First-principles data

* Pt2Ni2GeSi3 in Pm, +1.5% uniaxial strain along [100]: PBE first-shell Ni bond distance (max.) 2.902 Å, average lateral strain -0.492 %
* ordered Ga₀.₅Al₀.₅P in P3m1, under an applied pressure of 6 GPa: r2SCAN lowest ω_opt(Γ) (< 0 if imaginary) 70.41 cm-1
* rutile tin dioxide in P4₂/mnm, biaxially strained by +0.5% in the (001) plane: PBE lowest ω_opt(Γ) (< 0 if imaginary) 114.0 cm-1
* ordered KTa₀.₅Nb₀.₅O₃ in P4mm, biaxially strained by -1.6% in the (001) plane: PBE V/N 13 Å³ per atom
* A-type yttrium oxide in P3̄m1: LDA lattice constant a 3.613 Å, c lattice constant 5.707 Å, calculated density 5.812 g/cm³, mean nearest-neighbour (NN) spacing 2.241 Å; vs experiment: Y2O3 (cubic, Ia-3): density = 5.03 g/cm³ (X-ray density)
* ordered ZnTe₀.₂₅Se₀.₇₅ in R3m: PBEsol bulk modulus B0 60 GPa
* ordered Y₃Sc₀.₅Al₀.₅N₄ in C2/m: PBEsol V/N 13 Å³ per atom
* Ba₂Hf₂O₅S in I4/mmm, -2.25% uniaxial strain parallel to [110]: PBE mh* (harmonic average over directions) 0.504 mₑ, strain energy Es 6.710 meV atom⁻¹, uniaxial tensile stress (negative in compression) -5.859 GPa
* CdSb in Pbca: MACE-MPA-0+D3(BJ) (machine-learned potential) V/N 29 Å³ per atom; vs experiment: volume = 28.46 Å³/atom (diffraction)
* NdAl₂BO₆ in R32: MACE-MPA-0 (machine-learned potential) (remark: not the ground state) ΔEf -2.7 eV atom⁻¹
* Cr₃TiN in R3̄m: PBE (remark: doubtful) mean density of states in a window of roughly ±0.4 eV centred on EF 1.152 states/eV per atom
* rutile germanium dioxide, biaxially strained by -0.5% in the (001) plane: PBEsol lowest ω_opt(Γ) (< 0 if imaginary) 149.7 cm-1, one-third of the trace of the high-frequency dielectric tensor 4.386, long-wavelength refractive index n∞ averaged over polarisation directions 2.094; vs experiment: unstrained GeO2 (P42/mnm): electronic permittivity = 4.1 (in the basal plane); unstrained GeO2 (tetragonal, rutile, P42/mnm): refractive index = 2.05
* vacancy-ordered double perovskite rubidium hexachloroplatinate in Fm3̄m, at the lattice parameters of Cs₂PtCl₆: PBEsol calculated min. direct gap 1.970 eV
* NaBiTi₂O₆ (sodium bismuth titanate) in P4mm, biaxially strained by +1.5% in the (001) plane: GW (G₀W₀@PBE) calculated E_gap 3.8 eV; vs experiment: unstrained NaBiTi2O6 (alloy, R3c): band gap = 3.26 eV (diffuse reflectance)
* Sn9Si7 in Pm: WC (remark: doubtful: it includes the strain energy of another functional's geometry) ΔEf 0.2 eV atom⁻¹
* CoAg in R3̄m: WC mean density of states in a window of roughly ±0.2 eV centred on EF 1.064 states/eV per atom, mean carrier speed at the Fermi energy 3.384 10⁵ m/s, spin polarisation of the electronic states near the Fermi level -71.84 %, maximum local spin moment 1.861 μB
* Sc2MgCdGa2O8 in Pm: MACE-MPA-0 (machine-learned potential) V/N 12 Å³ per atom
* Ge₇SeTe₆ in R3, biaxially strained by -2.4% in the (0001) plane: r2SCAN (0001) out-of-plane strain 3.812 %
* MgCoGeO₄ in Imma, biaxially strained by +1% in the (010) plane: PBEsol first-shell O bond distance (max.) 2.099 Å, (010) out-of-plane strain -0.882 %
* La₂FeAlO₆ in P4/mmm: LDA (remark: doubtful) maximum local spin moment 1.946 μB
* ordered Sc₀.₆In₀.₄N in R3̄m: PBE lattice constant a 3.264 Å, c lattice constant 39.33 Å, calculated density 5.966 g/cm³, mean nearest-neighbour (NN) spacing 2.276 Å
* Sn2Ge3SiN8 in Pm, -1% biaxial strain in the (001) plane: PBE conduction-band effective mass 0.23 mₑ
* Fe₂Pt₃Ni₃ in P4mm: PET-OMat-S (machine-learned potential) elastic stiffness coefficient c44 120.0 GPa, Poisson's ratio (Hill) 0.231, longitudinal wave speed cL in a polycrystal 4.308 km/s, transverse elastic wave velocity in the polycrystal 2.547 km/s, Debye temperature ΘD from the average sound velocity 356.9 K
* ordered In₀.₅Ga₀.₅Se₀.₅Te₀.₅ in R3m, biaxially strained by -2.4% in the (0001) plane: r²SCAN+rVV10 calculated min. direct gap 1.242 eV